Simulation summary

Task: estimate the LC-ωPBE result for titanium trisulphide (No. 11) (sheared by +3.6% between the [100] and [010] axes).
Answer: computed electronic band gap 5.72 eV
Measurements on unstrained TiS3 (P21/m) find a band gap of 0.9 eV (77 K, photocurrent spectroscopy).

Q: What does HSEsol give for NbHfPt2Se8 (C2/m)?
A: The computed electronic band gap is 0.00 eV.

Task: estimate the rVV10 result for GeBi4S7 (Cm).
Answer: computed electronic band gap 0.81 eV

Task: estimate the DFT (LDA) result for AgZnGaS₃ (No. 8) (ε_biax = +2% in the (001) plane).
Answer: computed electronic band gap 0.53 eV

Q: What does LAK give for LaAgSbF (No. 129) (in the LaAgAsF lattice)?
A: The computed electronic band gap is 0.00 eV.

Q: What does hybrid DFT (HSE06) give for LaY₂O₄ (No. 63) (ε_biax = +0.75% in the (001) plane)?
A: The computed electronic band gap is 0.00 eV.

Task: estimate the hybrid DFT (HSE06) result for In2Ga3AlAs6 (C222) (+3% biaxial strain in the (001) plane, other dimensions held).
Answer: computed electronic band gap 0.64 eV

Q: What does vdW-DF give for Au₂HgGeS₄ (No. 121) (in the Ag₂HgGeS₄ lattice)?
A: The computed electronic band gap is 0.00 eV.

Task: estimate the PBEsol+SOC result for Y2CN2O2 (P-3m1).
Answer: computed electronic band gap 3.90 eV

Task: estimate the DFT-PBEsol result for CaCuZn₂Se₄ (No. 121) (uniaxially strained by +1.2% along [110]).
Answer: computed electronic band gap 0.00 eV

Task: estimate the r²SCAN+rVV10 result for ordered MoSe₀.₂₅Te₁.₇₅ (No. 156) (ε_biax = -1.2% in the (0001) plane).
Answer: computed electronic band gap 0.68 eV

Task: estimate the hybrid DFT (HSE06) result for WPt₄Ir₃ (No. 139).
Answer: computed electronic band gap 0.00 eV